At the DFT (PBE) level, PbRuSe4 [Cmmm] shows an electronic DOS in a window of about ±0.4 eV centered on the Fermi energy of 1.170 states/eV per atom and a max. atomic spin moment ms of 0.444 μB.
At the DFT (PBEsol) level, cubic Mg3Sn [Pm-3m] shows a ΔHf of -0.17 eV per atom.
According to MACE-MPA-0 (machine-learned potential), orthorhombic LaFeO3 [Imma] has a V/N of 12.6 Å3/atom. In the lab, LaFeO3 (Pnma) shows a volume of 12.10 Å³/atom (50 K, diffraction).
At the DFT (PBE) level, monoclinic TaTiRe2 [P2/m] shows an average distance from the Ti site to its 8 nearest neighbors of 2.733 angstrom.
According to PBE+U, triclinic Y4Mn9O17 [P1] has a V/N of 12.6 Å3/atom.
At the DFT (PBEsol) level, rhombohedral CoV2RuO6 [R3] ((0001)-plane biaxial strain: +2%) shows a magnetic moment of 0.30 Bohr magnetons per atom.
At the HSE06@PBE level, orthorhombic GeSi2O6 [C222] (-2.25% strain along [001], no Poisson relaxation) shows a calculated direct band gap of 6.744 eV.
According to DFT (PBEsol), cubic perovskite SrHfO3 (P = 8 GPa) has an electron effective mass of 0.45 m_0.